According to r2SCAN, MgCrIn5 [No. 123] has a magnetic moment of 0.54 μB/atom. According to r2SCAN+U, cubic perovskite BaFeO3 has a magnetic moment of 0.80 μB/atom. Experiment gives it a saturation moment per atom of 0.7 μB (cubic perovskite, powder, in a saturating field, magnetisation). At the r2SCAN+U level, Tl2CrF5 [P4/mmm] shows a magnetic moment of 0.00 μB/atom. According to r2SCAN+U, CaBiMnO5 [No. 14] has a magnetic moment of 0.25 μB/atom. At the r2SCAN+rVV10 level, Y3In3USe8 [R-3m] shows a magnetic moment of 0.00 μB/atom. According to r2SCAN, VMnNi14 [No. 123] has a magnetic moment of 0.68 μB/atom. At the r2SCAN level, V6MnFe [No. 200] shows a magnetic moment of 0.21 μB/atom. According to r2SCAN+U, CuMgP2O7 [No. 2] has a magnetic moment of 0.00 μB/atom. According to r2SCAN, Fe14CoAl [No. 65] has a magnetic moment of 2.39 μB/atom. At the r2SCAN level, Cu3MnTe2S2 [No. 35] shows a magnetic moment of 0.26 μB/atom. At the r2SCAN+U+rVV10 level, TlGeVI6 [No. 149] shows a magnetic moment of 0.00 μB/atom. According to r2SCAN+rVV10, RbAuPaTe3 [No. 63] has a magnetic moment of 0.00 μB/atom. At the r2SCAN level, Ba4Ti2IrO10 [No. 64] shows a magnetic moment of 0.00 μB/atom. At the r2SCAN level, NiAuSe4 [No. 10] shows a magnetic moment of 0.17 μB/atom. At the r2SCAN level, Li3CrH6 [No. 167] shows a magnetic moment of 0.00 μB/atom. At the r2SCAN level, ZrTa2Fe3 [No. 123] shows a magnetic moment of 0.21 μB/atom. At the r2SCAN level, ScHf2NbCo8 [R3m] shows a magnetic moment of 0.71 μB/atom. At the r2SCAN level, V5MoFe2 [I4/mmm] shows a magnetic moment of 0.13 μB/atom. According to r2SCAN, Ba3Zn2NpO9 [P-3m1] has a magnetic moment of 0.07 μB/atom. At the r2SCAN level, Ce2Sc2Si2C [No. 139] shows a magnetic moment of 0.29 μB/atom. At the r2SCAN+U+rVV10 level, LiV5Cl12 [C2/m] shows a magnetic moment of 0.44 μB/atom. According to r2SCAN, RhPtAl [No. 62] has a magnetic moment of 0.08 μB/atom. According to r2SCAN, AcMnOTe2 [No. 12] has a magnetic moment of 0.82 μB/atom. According to r2SCAN, MnCoB2 [No. 11] has a magnetic moment of 0.00 μB/atom. In the lab, Co0.5Mn0.5B (alloy, Pnma) shows a saturation moment per atom of 0.4245 μB (VSM).